Simulation summary

Task: estimate the r2SCAN+rVV10 result for Ag2HfTe3 [C2/m].
Answer: compression modulus 42 GPa

Task: estimate the r2SCAN+U result for Mo8WZr7O32 [#121].
Answer: compression modulus 273 GPa

Task: estimate the r2SCAN result for Al12Sr7RaO24Se2 [#160].
Answer: compression modulus 82 GPa

Q: What does r2SCAN give for W2ScAgO8 [#13]?
A: The compression modulus is 141 GPa.

Task: estimate the r2SCAN result for Pt2LaSrP2 [#187].
Answer: compression modulus 104 GPa

Task: estimate the r2SCAN result for CuReHf2 [#225].
Answer: compression modulus 178 GPa

Q: What does r2SCAN+rVV10 give for Pd2Ba3As3 [#63]?
A: The compression modulus is 55 GPa.

Task: estimate the r2SCAN+D4 result for HfGe16Si15S48 [P1].
Answer: compression modulus 19 GPa

Q: What does r2SCAN give for Hf3ZrO8 [P-4m2]?
A: The compression modulus is 192 GPa.

Q: What does r2SCAN give for ScWB3 [Cmcm]?
A: The compression modulus is 263 GPa.

Task: estimate the r2SCAN+D4 result for WNbS4 [#6].
Answer: compression modulus 54 GPa

Task: estimate the r2SCAN result for ordered Hf0.5Ti0.5O2 [#65].
Answer: compression modulus 232 GPa
As measured, Hf0.5Ti0.5O2 (columbite-type (alpha-PbO2), disordered cations, Pbcn) has a bulk modulus of 147 GPa (ceramic, 300 K, high-pressure x-ray diffraction).

Task: estimate the r2SCAN result for YAg2 [I4/mmm].
Answer: compression modulus 83 GPa

Q: What does r2SCAN+rVV10 give for chalcostibite-type copper antimony diselenide?
A: The compression modulus is 49 GPa.

Task: estimate the r2SCAN result for WCu3O6 [#205].
Answer: compression modulus 131 GPa

Task: estimate the r2SCAN result for PdTh2 [#140].
Answer: compression modulus 86 GPa

Task: estimate the r2SCAN result for calcite lutetium borate [#167].
Answer: compression modulus 160 GPa

Q: What does r2SCAN give for W8Ta2Ti [#12]?
A: The compression modulus is 274 GPa.

Q: What does r2SCAN give for La4Ru [C2/m]?
A: The compression modulus is 26 GPa.

Task: estimate the r2SCAN+U+rVV10 result for CrMnTeO6 [#18].
Answer: compression modulus 63 GPa

Q: What does r2SCAN give for Co13Fe2 [#12]?
A: The compression modulus is 207 GPa.

Task: estimate the r2SCAN+rVV10 result for NdCsS2 [#166].
Answer: compression modulus 44 GPa

Task: estimate the r2SCAN result for SnNiS [#198].
Answer: compression modulus 107 GPa

Q: What does r2SCAN give for HfMn3 [P3m1]?
A: The compression modulus is 83 GPa.